Simulation summary

r²SCAN gives Mg3ZnO4 (space group P-6m2) (-0.75% biaxial strain in the (0001) plane) a total energy per atom referenced to zero strain of 1.167 meV per atom and a mean in-plane stress (negative in compression) of -2.123 GPa. MACE-MPA-0 (machine-learned potential) gives Ca2LaTaO6 (space group R-3, No. 148) a volume of 14.8 Å³ per atom. GGA-PBEsol gives TiNiSi4 (space group R-3m, No. 166) (+1.5% uniaxial strain along [11-20]) (remark: without LO-TO splitting) a highest-frequency Γ mode without LO–TO splitting of 417 cm⁻¹. HSE gives HfTi2Pt4As4 (space group I-42m, No. 121) a theoretical lowest direct band-gap energy E_dir of 1.328 eV. GGA-PBEsol predicts that β-SrCN2 (space group R-3m) (at 8 GPa) has a volume of 15.2 Å³ per atom. Experiment gives SrCN2 (R-3m) at ambient pressure a volume of 17.12 Å³/atom (293 K, diffraction). HSE predicts that BeMg3SeTe3 (space group P3m1) has a theoretical band gap Eg of 2.70 eV. r²SCAN gives RbGaH4 (space group F-43m, No. 216) (on the lattice of CsGaH4) an average nearest-neighbor distance ⟨dNN⟩ of 1.871 Å and a mean distance between the rubidium site and the 12 closest atoms of 3.295 Å. r²SCAN gives CuAuV2O6 (space group R3, No. 146) (remark: doubtful: it relaxed to a cell whose proportions differ from the given one's by over 8%) a formation energy of -1.68 eV per atom. r²SCAN predicts that CsTlTeSe4 (space group Cm) (remark: doubtful) has an orientationally averaged effective hole mass (harmonic average) of 0.907 m₀. M06 gives spinel trisilicon tetranitride (+1.6% uniaxial strain along [001]) a theoretical band gap Eg of 5.61 eV. Measurements on unstrained Si3N4 (cubic spinel, Fd-3m) find a band gap of 4.8 eV (powder, soft X-ray absorption and emission spectroscopy). PET-OMAD-S (machine-learned potential) predicts that HfRuAl2 (space group F-43m, No. 216) has a formation energy of -0.44 eV per atom. GGA-PBEsol predicts that Sc2GeSe4 (space group Fd-3m, No. 227) has an elastic stiffness constant C44 of 10.20 GPa, a VRH Poisson's ratio of 0.413, a vL (polycrystal) of 3.883 km s⁻¹, a transverse wave speed cT in a polycrystalline solid of 1.495 km s⁻¹ and a θD from the mean sound velocity of 172.6 K. SOGGA11-X gives Rb3InI4 (space group Cmmm, No. 65) a theoretical band gap Eg of 5.19 eV. HSE gives InB3P2As2 (space group Amm2, No. 38) a K0 of 111 GPa. HSE06+D3 gives LaH2Br (space group R-3m, No. 166) (at 1.5 GPa) a theoretical band gap Eg of 3.22 eV. PBEsol+DMFT gives YNiGe (space group P4/nmm) a largest persistent d-electron local moment in the paramagnet of 0.125 μB, a maximum equal-time d-shell moment of 1.001 μB and a mass enhancement m*/m of 1.221.